{"formula": "CoGa2Al6", "sg": "P-62m, #189", "xc": "r2SCAN+rVV10", "volume [Å3/atom]": 15.5}
{"formula": "TaP (tantalum monophosphide)", "sg": "I41md, #109", "case": "[110] axis strained uniaxially by +0.8%", "xc": "PET-OMAD-S (machine-learned potential)", "volume [Å3/atom]": 15.5}
{"formula": "TeSO4", "sg": "C2/c", "case": "at 8 GPa", "xc": "rev-vdW-DF2", "volume [Å3/atom]": 13.5}
{"formula": "AgBiS2 (silver bismuth sulphide)", "sg": "R3m, #160", "xc": "HSE06", "volume [Å3/atom]": 27.5, "expt.": "AgBiS2 (P-3m1): volume = 22.79 Å³/atom (diffraction)"}
{"formula": "C10H12N2O8S2", "sg": "P-1, #2", "case": "at 2 gigapascals", "xc": "HSE06+D3(BJ)", "volume [Å3/atom]": 9.4, "expt.": "C10H12N2O8S2 (P-1) at ambient pressure: volume = 10.53 Å³/atom (diffraction)"}
{"formula": "MgIrRuFeC", "sg": "Pmmm, #47", "xc": "MACE-MPA-0 (machine-learned potential)", "remark": "not the ground state", "volume [Å3/atom]": 12.7}
{"formula": "CaPb2SnTe3S", "sg": "Pm", "xc": "PBEsol", "volume [Å3/atom]": 30.7}
{"formula": "SnVS4", "sg": "P-3m1, #164", "xc": "r2SCAN+D3(BJ)-ATM", "volume [Å3/atom]": 20.6}
{"formula": "La4CoAg2", "sg": "C2/m, #12", "case": "at 8 gigapascals", "xc": "PET-OMat-S (machine-learned potential)", "volume [Å3/atom]": 23.8}
{"formula": "Ag5PO4F2", "sg": "Amm2, #38", "case": "[100] axis strained uniaxially by +1.5%", "xc": "r2SCAN", "volume [Å3/atom]": 13.8}
{"formula": "C10H4Cl5NO2S", "sg": "P-1, #2", "case": "[001] axis strained uniaxially by -3%", "xc": "rVV10", "volume [Å3/atom]": 14.8, "expt.": "unstrained C10H4Cl5NO2S (P-1): volume = 15.86 Å³/atom (294 K, diffraction)"}
{"formula": "CeZnIn", "sg": "P63/mmc, #194", "case": "(11-20) biaxial strain, ε = +1.5%", "xc": "SevenNet-0 (machine-learned potential)", "volume [Å3/atom]": 23.7}
{"formula": "CaAuZn2Ge", "sg": "I4mm, #107", "xc": "HSE06", "volume [Å3/atom]": 19.7}
{"formula": "Fe6PtPd", "sg": "Cm, #8", "xc": "EAM (force field)", "volume [Å3/atom]": 12.3}
{"formula": "CrBi4Te7", "sg": "C2/m, #12", "xc": "PBEsol", "volume [Å3/atom]": 31.9}
{"formula": "ordered InTe0.5Se0.5", "sg": "Fmmm, #69", "case": "(010) biaxial strain, ε = -2.25%", "xc": "vdW-DF-cx", "volume [Å3/atom]": 29.2}
{"formula": "Pd9InPb2", "sg": "P-3m1, #164", "xc": "r2SCAN", "volume [Å3/atom]": 16.6}
{"formula": "Sr3PbSn2O9", "sg": "P-3m1, #164", "xc": "CHGNet 0.3.0 (machine-learned potential)", "volume [Å3/atom]": 14.5}
{"formula": "Au2GaSn2", "sg": "Cmc21, #36", "case": "[010] axis strained uniaxially by -1.2%", "xc": "r2SCAN", "volume [Å3/atom]": 24.0}
{"formula": "ZrSiS4", "sg": "I41/amd, #141", "xc": "r2SCAN", "volume [Å3/atom]": 21.2}
{"formula": "CdInBr3", "sg": "Pnma", "xc": "LDA", "volume [Å3/atom]": 27.7}
{"formula": "SrPd2Sn2", "sg": "P4/nmm, #129", "xc": "r2SCAN", "volume [Å3/atom]": 23.3}
{"formula": "C4H4O2", "sg": "P21, #4", "case": "at 2 gigapascals", "xc": "HSE06+D3", "volume [Å3/atom]": 9.0, "expt.": "C4H4O2 (P21) at ambient pressure: volume = 10.63 Å³/atom (190 K, diffraction)"}
{"formula": "Ta5Al", "sg": "Cmmm, #65", "case": "[010] axis strained uniaxially by +0.75%", "xc": "r2SCAN", "volume [Å3/atom]": 17.7}
{"formula": "CdSnGePAs", "sg": "P1, #1", "xc": "optB86b-vdW", "volume [Å3/atom]": 24.4}
{"formula": "Zr4NbCN4", "sg": "R3m, #160", "case": "(0001) biaxial strain, ε = +3.6%", "xc": "r2SCAN", "volume [Å3/atom]": 12.5}
{"formula": "rocksalt yttrium monoselenide", "sg": "Fm-3m, #225", "case": "[001] axis strained uniaxially by -1.6%", "xc": "LAK", "volume [Å3/atom]": 24.5, "expt.": "unstrained YSe (Fm-3m): volume = 23.76 Å³/atom (diffraction)"}
{"formula": "YLu2NbO7", "sg": "Cmcm", "xc": "r2SCAN", "volume [Å3/atom]": 12.7}
{"formula": "TiVN2", "sg": "C2/m, #12", "xc": "CHGNet 0.3.0 (machine-learned potential)", "volume [Å3/atom]": 9.3}
{"formula": "Ca4Bi2O", "sg": "I4/mmm, #139", "case": "[100] axis strained uniaxially by +1.5%", "xc": "PET-MAD-S 1.6 (machine-learned potential)", "volume [Å3/atom]": 26.6}
{"formula": "CsAgBr2I", "sg": "I4/mmm", "xc": "PBEsol+D3(BJ)", "remark": "doubtful", "volume [Å3/atom]": 31.5}
{"formula": "Cu2HgSiS4", "sg": "I-42m, #121", "xc": "PBEsol", "volume [Å3/atom]": 18.8}